{"formula": "Mg2AsH", "sg": "P4/mmm", "case": "Te substituting for As, 1 in 8", "xc": "PET-OMat-S (machine-learned potential)", "energy of substitution [eV]": 0.38}
{"formula": "ordered Cs0.5Rb0.5Cl0.5I0.5", "sg": "P4mm, no. 99", "case": "neutral Cl vacancy defect, periodic cell with 32 atoms", "xc": "DFT (r2SCAN)", "net μ_spin per cell [μ_B]": 0.998, "largest on-site spin moment [μ_B]": 0.011}
{"formula": "InLiTe2", "sg": "P3m1, no. 156", "case": "neutral Te vacancy defect (next to 1 In and 3 Li), periodic cell with 36 atoms", "xc": "LAK", "calculated largest energy gap near the Fermi level [eV]": 0.909, "calculated energy gap between occupied and unoccupied states [eV]": 0.909, "measured": "undoped InLiTe2 (chalcopyrite, I-42d): band gap 1.46 eV"}
{"formula": "ordered K2AgAs0.5P0.5", "sg": "Amm2, no. 38", "xc": "PET-OMAD-S (machine-learned potential)", "shear modulus (VRH average) [GPa]": 12.66, "Young's modulus E in the Hill approximation [GPa]": 31.86, "highest Gamma-point phonon wavenumber of the calculated cell [1/cm]": 292.1, "polycrystalline Poisson's ratio ν (Hill average)": 0.258, "polycrystalline longitudinal sound velocity [km/s]": 3.316, "aggregate shear-wave velocity V_S [km/s]": 1.893}
{"formula": "TlSbO2", "sg": "P4mm, no. 99", "case": "Zn incorporated on the Tl sublattice, 25% Zn-doped, at a (001) biaxial strain of -2.25% (ordered structure's axes)", "xc": "revTPSS", "net μ_spin per cell [μ_B]": 0.904, "largest on-site spin moment [μ_B]": 0.141}
{"formula": "ordered Hf0.5Zr0.5O2(010) surface", "sg": "P2_1/m, no. 11", "case": "thickness t = 3.6 Å", "xc": "DFT (PBE)", "E_vac − E_VBM [eV]": 6.21}
{"formula": "AuSb2(001) surface", "sg": "Pa-3, no. 205", "case": "thickness t = 10.0 Å", "xc": "DFT (PBEsol)", "average nearest-neighbor distance [angstrom]": 2.708, "slab thickness d between the centres of the outermost atoms [angstrom]": 8.072, "shortest nearest-neighbor distance [angstrom]": 2.689}
{"formula": "MgSr4Li", "sg": "I422, no. 97", "case": "neutral Mg vacancy defect, periodic cell with 24 atoms", "xc": "DFT (PBEsol)", "mean outward NN displacement Δr around the defect [angstrom]": 0.036, "maximum displacement of a host atom from its unrelaxed position [angstrom]": 0.268}
{"formula": "Hg4ZnTe5", "sg": "Cm", "case": "neutral Hg vacancy (site 4 of 4), 30-atom cell", "xc": "DFT (PBEsol)", "calculated energy gap between occupied and unoccupied states [eV]": 0.000}
{"formula": "Cd3SSeTe", "sg": "P3m1", "case": "neutral Te-on-Se antisite (site 2 of 2), 36-atom cell, from the pure elements", "xc": "MACE-MPA-0+D3(BJ) (machine-learned potential)", "defect formation enthalpy ΔH_f [eV]": 0.48}
{"formula": "HInO2(100) surface", "sg": "Pmn2_1, no. 31", "case": "thickness t = 11.7 Å", "xc": "revPBE+D3(BJ)", "calculated smallest direct gap [eV]": 1.510, "measured": "HInO2 (Pmn21): optical gap 3.7 eV (at an unstated temperature, by diffuse reflectance, on a powder)"}
{"formula": "MgS(10-10) surface", "sg": "P6_3mc, no. 186", "case": "thickness t = 7.0 Å", "xc": "DFT (PBE)", "conduction band minimum below the vacuum level [eV]": 3.85}
{"formula": "IrTaSi2", "sg": "Pmn2_1, no. 31", "xc": "DFT (PBEsol)", "DOS within ~0.2 eV of E_F [states/eV per atom]": 0.405}
{"formula": "1T-NiTe2", "sg": "P-3m1", "xc": "revPBE", "DOS within ~0.2 eV of E_F [states/eV per atom]": 0.532, "mean magnitude of the group velocity on the Fermi surface [10⁵ m/s]": 5.948}
{"formula": "WMoN2", "sg": "P3m1", "case": "(11-20) surface, 8.7 Å film", "xc": "DFT (PBE)", "remark": "doubtful: it includes the strain energy of another functional's geometry", "E_surf [J m⁻²]": 1.22}
{"formula": "ordered InSe0.75S0.25", "sg": "Cm, no. 8", "xc": "PBE+D3(BJ)", "remark": "without LO-TO splitting", "highest optical phonon frequency at Γ [1/cm]": 270}
{"formula": "MoHfN2(11-20) surface", "sg": "P-6m2, no. 187", "case": "thickness t = 5.9 Å", "xc": "DFT (PBE)", "DOS within ~0.2 eV of E_F [states/eV per atom]": 0.588}
{"formula": "Zn8Cu5", "sg": "I-43m, no. 217", "case": "neutral Zn vacancy defect (12-fold site), Zn-rich environment, 26 atoms per supercell", "xc": "MACE-MPA-0 (machine-learned potential)", "defect formation enthalpy ΔH_f [eV]": 0.56}
{"formula": "TiS3", "sg": "P21/m", "case": "sheet, 3 layers", "xc": "PET-OMAD-S+D3(BJ) (machine-learned potential)", "cleavage energy [J m⁻²]": 0.70}
{"formula": "fcc Li(110) surface", "case": "thickness t = 6.1 Å", "xc": "DFT (r2SCAN)", "DOS within ~0.2 eV of E_F [states/eV per atom]": 0.533}
{"formula": "Ge2Sb2Se5(010) surface", "sg": "Cm, no. 8", "case": "thickness t = 5.6 Å", "xc": "DFT-LDA", "calculated band gap [eV]": 0.85}
{"formula": "alpha-quartz GeO2(0001) surface", "sg": "P3_221, no. 154", "case": "thickness t = 9.6 Å", "xc": "optB86b-vdW", "remark": "doubtful: it includes the strain energy of another functional's geometry", "E_surf [J m⁻²]": 0.77}
{"formula": "YLaP2O8", "sg": "I-4m2, no. 119", "case": "neutral P vacancy defect (site 1 of 2), periodic cell with 36 atoms", "xc": "DFT (r2SCAN)", "net μ_spin per cell [μ_B]": 1, "largest on-site spin moment [μ_B]": 0.382}
{"formula": "α-AlNaO2", "xc": "DFT (PBE)", "calculated largest energy gap near the Fermi level [eV]": 4.749, "calculated energy gap between occupied and unoccupied states [eV]": 4.749}